r2SCAN predicts that tetragonal Pd2Mn3 in P4/mmm, no. 123 (remark: not the ground state; doubtful: it relaxed to a cell whose proportions differ from the given one's by over 8%) has a volume of 15.2 Å³/atom.
PBEsol predicts that orthorhombic Ba4SeS2Te in Pmmm, no. 47 has a volume of 35.2 Å³/atom.
r2SCAN+rVV10 gives tetragonal Al5PtMg in P4/mmm, no. 123 a volume of 17.1 Å³/atom.
PBEsol+D3 predicts that rhombohedral SnBaS3 in R-3c, no. 167 has a volume of 25.0 Å³/atom.
r2SCAN gives CsRbAs2F8 in C2 a volume of 20.0 Å³/atom.
r2SCAN gives Cu2HgSnSeSTe2 in P1 a volume of 26.4 Å³/atom.
PET-OMat-S+D3(BJ) (machine-learned potential) gives BaCaAs2 in P-6m2 (-1% uniaxial strain along [1-100]) a volume of 30.7 Å³/atom.
r2SCAN predicts that orthorhombic FeCaOS in Cmc21, no. 36 has a volume of 17.0 Å³/atom. In the lab, FeCaOS (P63mc) shows a volume of 17.29 Å³/atom (293 K, diffraction).